First-principles data

## half-Heusler VCoSn
LDA (VWN) results
calculated smallest direct gap: 1.108 eV

## ordered Mg0.5Zn0.5Se (space group #166), +2% biaxial strain in the (0001) plane
WC results
calculated smallest direct gap: 0.508 eV

## C (space group Fd-3m), +2% biaxial strain in the (001) plane, other dimensions held
PBE+D3(BJ) results
calculated smallest direct gap: 5.184 eV
measured: unstrained C (diamond, Fd-3m): smallest direct gap 7.4 eV (single crystal, 300 K, type IIa, optical)

## w-BN
HSE06@PBE results
calculated smallest direct gap: 9.993 eV
measured: BN (hexagonal layered, P63/mmc): smallest direct gap 6.36 eV (film, 300 K, photocurrent excitation spectroscopy)

## MgCN2 (space group #166)
DFT (PBEsol) results
calculated smallest direct gap: 4.496 eV

## 2H-SiC (space group P63mc), -2.25% biaxial strain in the (10-10) plane
r2SCAN meta-GGA results
calculated smallest direct gap: 4.388 eV
measured: unstrained SiC (3C, F-43m): smallest direct gap 5.8 eV (X5v-X1c critical point transition, assigned with band calculation, reflectivity)

## TiPdGe (space group F-43m)
HSE03 results
calculated smallest direct gap: 1.885 eV

## rosiaite-type PbSb2O6, -1% biaxial strain in the (0001) plane
HSE06@PBE results
calculated smallest direct gap: 3.614 eV

## zincblende CdTe
PBE0 results
calculated smallest direct gap: 2.139 eV
measured: band gap 1.44 eV (cubic, direct)

## rocksalt PbTe, +2.25% biaxial strain in the (001) plane
TASK results
calculated smallest direct gap: 1.647 eV
measured: unstrained PbTe (rocksalt, Fm-3m): smallest direct gap 0.32 eV (300 K, direct)

## cubic GaSb, at 2 GPa
DFT (PBEsol) results
calculated smallest direct gap: 0.269 eV
measured: GaSb (sphalerite, F-43m) at ambient pressure: band gap 0.68 eV (298 K)

## NaPF6 (space group #225), +4.5% biaxial strain in the (001) plane
GW (G0W0 from PBEsol) results
calculated smallest direct gap: 12.33 eV

## HInO2 (space group #31)
GW (G0W0 from PBE) results
calculated smallest direct gap: 3.559 eV
measured: optical gap 3.7 eV (at an unstated temperature, by diffuse reflectance, on a powder)

## cubic InP (space group #216), at 8 GPa
DFT (PBE) results
calculated smallest direct gap: 1.016 eV
measured: InP (sphalerite, F-43m) at ambient pressure: band gap 1.35 eV (at Γ)

## wurtzite GaN, -2% biaxial strain in the (0001) plane
GW (G0W0 from PBEsol) results
calculated smallest direct gap: 3.248 eV
measured: unstrained GaN (hexagonal, P63mc): band gap 3.4 eV

## Ga2AlSbAs2 (space group #119)
HSE06@PBE results
calculated smallest direct gap: 0.982 eV

## InBr (space group #63), on the lattice of InI
DFT (PBE) results
calculated smallest direct gap: 1.848 eV
measured: unstrained InBr (Cmcm): smallest direct gap 2.33 eV (2 K, polarised reflection)

## zincblende ZnTe, at 1 GPa
GLLB-SC results
calculated smallest direct gap: 2.212 eV
measured: ZnTe (F-43m) at ambient pressure: band gap 2.39 eV (2 K)

## O3-NaRhO2 (space group #166)
HSE06@PBE results
calculated smallest direct gap: 3.271 eV
measured: band gap 1.8 eV (298 K, UV-vis diffuse reflectance)

## ordered In0.5Al0.5N (space group #156), -1.2% biaxial strain in the (10-10) plane
DFT (PBEsol) results
calculated smallest direct gap: 0.996 eV
measured: In0.5Al0.5N (alloy, wurtzite, P63mc): optical gap 2.56 eV (film, sputtered on sapphire, degenerate n-type 10^20-10^21 cm-3, Burstein-Moss shifted)

## ordered In0.5Ga0.5N (space group #156)
DFT (PBE) results
calculated smallest direct gap: 0.205 eV
measured: In0.5Ga0.5N (alloy, wurtzite, P63mc): band gap 1.75 eV (film, 295 K, optical absorption)

## Ba2ZnN2 (space group #139)
TPSS results
calculated smallest direct gap: 0.572 eV

## cristobalite-like BPO4, +3% biaxial strain in the (100) plane
HSE06@PBE results
calculated smallest direct gap: 9.155 eV

## MgZn2Te3 (space group #119)
SCAN results
calculated smallest direct gap: 1.927 eV